## In$_{4}$Sn$_{3}$ (R-3m)
r²SCAN results
r.m.s. velocity on the Fermi surface: 13.01 10⁵ m/s
ω$_{p}$ (E ∥ a): 8.87 eV
plasma frequency ω$_{p}$ along b: 8.87 eV
plasma frequency along the c axis: 8.09 eV

## Bi12GeO20 (I23), (310) surface
r²SCAN results
ionisation energy: 5.31 eV

## In$_{11}$S$_{16}$ (R-3m)
r²SCAN results
Allen-Dynes logarithmic average frequency ω$_{ln}$ calculated with the r2SCAN functional: 13.8 meV
r2SCAN London penetration depth λ$_{L}$ in the clean limit: 123 nm
intrinsic coherence length ξ$_{0}$ from r²SCAN: 556 nm
relative spread of the superconducting gap Δ$_{k}$ across the Fermi surface in r2SCAN: 61 %
twice the first moment of the Eliashberg function α²F(ω) in r2SCAN: 217 meV²

## NaAgIn$_{2}$S$_{4}$ (Imma), (110) surface
r²SCAN results
ionisation energy: 5.26 eV

## tetradymite (Bi$_{2}$Te$_{2}$S) (R-3m)
r²SCAN+D4 results
total magnetic moment per atom: 0.00 μB/atom

## MgGa2SnN4 (I-42m)
r²SCAN results
D$_{calc}$: 5.58 g/cm^3
formation energy ΔE$_{cp}$ relative to the most competing phases: 43 meV per atom
cohesive energy: 4.24 eV atom⁻¹

## NaTaO$_{2}$ (P6$_{3}$/mmc), temperature: 300
Boltzmann equation in PET-MAD, on a structure that the potential relaxed and DFT didn't results
average phonon thermal conductivity at 300 K from Boltzmann transport with an ML potential: 45.28 W/m·K
lattice thermal conductivity along the most conductive direction at 300 K from the Boltzmann transport equation with a machine-learned potential: 63.65 W/m·K
phonon thermal conductivity κ$_{ph}$ in the direction where it is lowest, from the Boltzmann equation with an ML potential at 300 K: 8.55 W/m·K
max-to-min anisotropy ratio of the phonon thermal conductivity at 300 K from BTE calculations with a machine-learned force field: 7.44
orientation-averaged phonon thermal conductivity at 300 K excluding phonon-isotope scattering (BTE with MLIP force constants): 45.30 W/m·K
average phonon broadening relative to mode frequency at 300 K from the BTE with a machine-learning force field: 0.80 %

## Ta3O6(BO3) (Imma)
HSE results
computed direct gap E$_{g}$^dir: 4.08 eV
D$_{calc}$: 6.60 g/cm^3
formation energy ΔE$_{cp}$ relative to the most competing phases: 57 meV per atom

## zircon-type TiSiO$_{4}$
r²SCAN+U results
shear modulus G: 108 GPa
tensile modulus: 284 GPa

## Si$_{2}$As$_{11}$ (P2/m)
r²SCAN+rVV10 results
total magnetic moment per atom: 0.00 μB/atom

## Mg$_{2}$NiZnGeSi (Pmm2)
r²SCAN results
ΔE$_{f}$: -0.22 eV atom⁻¹

## Co$_{6}$AlGe (P4/mmm)
r²SCAN results
ΔE$_{f}$: -0.13 eV atom⁻¹

## Ti2WO7 (C2/m)
r²SCAN+U results
B$_{0}$: 156 GPa

## Sc$_{3}$Zn$_{2}$Al$_{6}$Ge (Pmmm)
GGA-PBEsol results
D$_{calc}$: 4.18 g/cm^3
formation energy ΔE$_{cp}$ relative to the most competing phases: 11 meV per atom
DOS at the Fermi level: 0.36 per eV per atom

## Mg$_{5}$Al$_{6}$O$_{14}$ (P-1)
HSE results
computed band gap E$_{g}$: 6.65 eV

## CrRu(BO$_{3}$)$_{2}$ (R-3)
r²SCAN+U results
volume per atom: 8.9 Å3/atom

## BaLaScZrO$_{6}$ (P2$_{1}$/m)
LDA results
shear modulus G: 84 GPa
tensile modulus: 218 GPa

## MgCd$_{3}$Te$_{4}$ (P-43m), (331) surface
r²SCAN+rVV10 results
specific surface energy: 0.48 J m⁻²

## PbZrO3 (R3c)
r²SCAN results
volume per atom: 14.6 Å3/atom
experiment: PbZrO3 (Pbam): volume = 14.25 Å³/atom (300 K, diffraction)

## TiCdAl$_{38}$Sb$_{40}$ (P-4)
r²SCAN+rVV10 results
shear modulus G: 30 GPa
tensile modulus: 76 GPa

## Y$_{2}$GaAl$_{5}$ (P4/mmm), spin-orbit: if heavy
r²SCAN results
r2SCAN electron-phonon resistivity at 300 K in the lowest-resistivity direction, including any SOC correction: 10.75 uOhm cm
resistivity along the most resistive direction divided by that along the least resistive (r²SCAN, any spin-orbit correction included): 1.02
electrical resistivity due to phonon scattering at 77 K in the Ziman approximation, using r2SCAN with any correction for spin-orbit interaction: 1.35 uOhm cm
relative increase in electron-phonon resistivity with temperature at 300 K in r²SCAN (spin-orbit correction included, if any): 0.377 % per K
Drude relaxation time at 300 K (r2SCAN, with any spin-orbit correction): 13.0 fs
ħω_p (r2SCAN, incl. any SOC correction): 5.88 eV

## Be$_{2}$PdSe$_{2}$S (P-4m2), (100) surface
r²SCAN results
specific surface energy: 0.69 J m⁻²

## Mg$_{3}$TiNi$_{2}$ (Fd-3m)
r²SCAN results
spin polarization P of the electric current (P < 0 for minority spin): 0.00 %
min. plasma freq. over all directions: 2.65 eV
largest plasma energy ħω_p along any direction: 2.65 eV
resistivity–mean free path product: 22.9 10⁻¹⁶ Ω m²
ρλ along the best axis: 22.9 10⁻¹⁶ Ω m²
resistivity–mean free path product along the least favorable axis: 22.9 10⁻¹⁶ Ω m²

## Sc$_{4}$ZnAl$_{3}$ (R-3m)
r²SCAN results
r2SCAN electron-phonon resistivity at 300 K in the lowest-resistivity direction, including any SOC correction: 17.54 uOhm cm

## LiInO$_{2}$ (I4$_{1}$/amd)
G0W0@r²SCAN (with r²SCAN's spin-orbit coupling added) results
computed lowest direct G₀W₀ quasiparticle gap including SOC: 4.57 eV
computed minimum direct gap minus fundamental gap from G0W0 with spin-orbit coupling: 0.64 eV

## Cu$_{2}$VTe$_{2}$ (I-42d), (100) surface
r²SCAN+rVV10 results
specific surface energy: 0.54 J m⁻²

## Ba$_{2}$ZnN$_{2}$ (I4/mmm)
r²SCAN results
D$_{calc}$: 5.43 g/cm^3
formation energy ΔE$_{cp}$ relative to the most competing phases: -55 meV per atom
cohesive energy: 3.64 eV atom⁻¹

## Si$_{4}$BC$_{4}$P (R3m)
GW (G0W0@r²SCAN) results
computed band gap E$_{g}$: 1.15 eV

## CaBi$_{2}$O$_{4}$ (P-1), gap: own, wavelength: 193, period: 100, width: 30, height: 150
r²SCAN, with independent particles results
film refractive index at 193 nm: 2.03
imaginary part of the film's refractive index at 193 nm: 1.35

## Cs$_{3}$Bi$_{7}$ (P2$_{1}$2$_{1}$2$_{1}$)
r²SCAN+rVV10 results
total magnetic moment per atom: 0.00 μB/atom

## SrMgIr$_{2}$O$_{6}$ (P-31m)
HSE results
computed band gap E$_{g}$: 1.10 eV

## Si-I
r²SCAN results
lattice thermal conductivity along the a axis at 300 K from the Boltzmann transport equation with r2SCAN: 159.73 W/m·K
lattice thermal cond. κ$_{latt}$ ∥ b (T = 300 K, r2SCAN, Boltzmann eq.): 159.73 W/m·K
lattice thermal conductivity along the c axis at 300 K (BTE, r2SCAN): 159.73 W/m·K
mean free path above which phonons carry half of the heat at 300 K (Boltzmann transport, r²SCAN): 446.2 nm
lattice contribution to the thermal conductivity at 300 K (directional average, single isotope per element, r2SCAN + BTE): 169.50 W/m·K
Γ$_{4ph}$/Γ$_{total}$ of heat-carrying phonons (r2SCAN, 300 K): 7 %
experiment: thermal conductivity = 150 W/(m K) (bulk), thermal conductivity = 1.48 W/(cm K) (diamond, 300 K)